Calculated properties

monoclinic CoAs₂, -0.5% [010] uniaxial strain | PBEsol | volume: 15.0 Å³/atom; vs experimental value: unstrained CoAs2 (P21/c): volume 15.42 Å³/atom (diffraction)
NbPt₂ (Fd3̄m, No. 227), at the lattice parameters of NbCo₂ | PBEsol | lowest optical phonon at the zone centre (negative if imaginary): -98.22 cm⁻¹
In₄P₂AsSb (P4̄2m, No. 111) | r2SCAN | calculated smallest direct gap: 0.172 eV
Nb5Ir (Cmmm) | optB88-vdW | energy of formation: -0.26 eV/atom
Rh₂PdAuNi₄Ge₄ (I4mm, No. 107), biaxially strained by +1.6% in the (001) plane, cell otherwise fixed | PBEsol | density of states within about 0.4 eV of the Fermi level: 0.340 states/eV per atom | energy relative to the unstrained cell: 8.449 meV/atom | mean in-plane stress, positive in tension: 6.078 GPa
In₃SbP₃As (Amm2, No. 38) | HSE06 | lowest optical phonon at the zone centre (negative if imaginary): 14.72 cm⁻¹
Zr₂Ni₂Sn (Cmmm, No. 65), +0.75% equibiaxial strain in (010) | HSE06 | volume: 17.6 Å³/atom; vs experimental value: unstrained Zr2Ni2Sn (P4/mbm): volume 17.05 Å³/atom (diffraction)
Ba3CaSe4 (P4/mmm), -1.5% uniaxial strain along [110] | r2SCAN | volume: 34.0 Å³/atom